GaN2SiV4 (space group P-6m2, No. 187) by DFT (PBEsol) → bulk modulus 203 GPa
GeMgO3SZn2 (space group Pmm2, No. 25) by hybrid DFT (HSE06) → mass density 3.829 g/cm^3, average nearest-neighbor distance ⟨d_NN⟩ 2.014 Å, cell length a 3.493 Å, unit-cell edge length b 7.023 Å, c-axis lattice parameter 5.440 Å, mean interatomic distance between oxygen and its 4 nearest neighbouring atoms 2.020 Å
FrOsF6 (space group R-3) by DFT (PBEsol) → lowest q = 0 optical phonon frequency ν_opt (minus sign if imaginary) 37.33 1/cm
Ni2O6SbSc (space group R3, No. 146), -1.5% equibiaxial strain in (11-20) by hybrid DFT (HSE06) (remark: not the ground state) → net magnetization 0.40 μ_B/atom
TiPt6Pd (space group P4/mmm), at 15 GPa by HISS → lowest q = 0 optical phonon frequency ν_opt (minus sign if imaginary) 97.27 1/cm
As4SbY5 (space group Immm, No. 71), in the unit cell of Sc5SbAs4 by DFT (r2SCAN) → density of states within about 0.2 eV of the Fermi energy 0.111 states/eV per atom
Mg2HgZnTe4 (space group I-42m) by DFT (r2SCAN) → static ε_r 11.0
Hf3MoAl2 (space group P-3m1) by DFT (PBEsol) → Voigt–Reuss–Hill shear modulus 62.41 GPa, isotropic Young's modulus in the Voigt–Reuss–Hill (VRH) scheme 163.3 GPa, elastic constant C11 249.3 GPa, elastic constant C12 106.5 GPa, elastic constant C13 75.41 GPa, elastic constant C33 263.2 GPa
Be2Zn3CdSeS3Te2 (space group P1) by DFT (r2SCAN) → mass density 4.803 g/cm^3, average nearest-neighbor distance ⟨d_NN⟩ 2.296 Å, cell length a 6.819 Å, unit-cell edge length b 6.838 Å, c-axis lattice parameter 6.841 Å, mean interatomic distance between selenium and its 4 nearest neighbouring atoms 2.427 Å
In2NbO8V (space group P2, No. 3) by PET-OMAD-S (machine-learned potential) → θ_D from the mean sound velocity 441.4 K
WSiC2 (space group Pmn21) by DFT (PBEsol) → density of states within about 0.2 eV of the Fermi energy 0.475 states/eV per atom
N4Nb2RuTa (space group Pmm2, No. 25) by DFT (PBEsol) → formation energy from the elements -0.87 eV per atom
CdS5Zn4 (space group R3m, No. 160), under +3.6% shear between [0001] and [11-20] by RS-DDH → calculated band gap 2.92 eV; vs measured: CdS5Zn4 (alloy, F-43m): band gap 3.25 eV (film, 190 nm, optical absorption)
CdMgSSe2Zn (space group Cc, No. 9) by hybrid DFT (HSE06) → calculated band gap 2.68 eV
SrTa2O6 (space group P-31m) by DFT (PBEsol) → lowest q = 0 optical phonon frequency ν_opt (minus sign if imaginary) 25.55 1/cm, lattice thermal conductivity (κ_xx + κ_yy + κ_zz)/3 at 300 K 4.560 W/(m K), lattice thermal conductivity perpendicular to the c axis at 300 K 5.435 W/(m K), lattice thermal conductivity in the c direction at 300 K 2.809 W/(m K), average lattice thermal conductivity of the isotopically pure crystal at 300 K 4.563 W/(m K)
BrIIn2 (space group P-1, No. 2) by PET-OMat-S+D3(BJ) (machine-learned potential) → average volume per atom 39.2 Å3/atom
FeNi4 (space group I4/m, No. 87) by DFT (PBEsol) (remark: without LO-TO splitting) → top zone-centre optical mode 268 1/cm
ScZn2 (space group Cmmm, No. 65) by DFT (r2SCAN) → formation energy from the elements -0.42 eV per atom
TiWCAs (space group P63mc) by DFT (PBEsol) → lowest q = 0 optical phonon frequency ν_opt (minus sign if imaginary) 85.25 1/cm, 300 K lattice-scattering resistivity in the basal plane 30.22 uOhm cm, phonon contribution to the c-axis resistivity at 300 K 24.25 uOhm cm, electron-phonon coupling constant λ 0.593, electronic MFP λ_e (T = 300 K) 4.482 nm
LiTe2Ti (space group P-3m1, No. 164) by DFT (PBEsol) (remark: without LO-TO splitting) → top zone-centre optical mode 289 1/cm
ScPt2Cu (space group I4/mmm) by hybrid DFT (HSE06) → average volume per atom 15.3 Å3/atom
Al3Ni2 (space group Immm), +2% biaxial strain in the (100) plane, other dimensions held by hybrid DFT (HSE06) (remark: doubtful: it relaxed to a cell whose proportions differ from the given one's by over 8%) → calculated band gap 0.00 eV
CdK2O4Si (space group I-4, No. 82) by r2SCAN+D3(BJ)-ATM → static ε_r 13.4
Cd4SnTe5 (space group Immm, No. 71) by PET-OMAD-S (machine-learned potential) → formation energy from the elements -0.28 eV per atom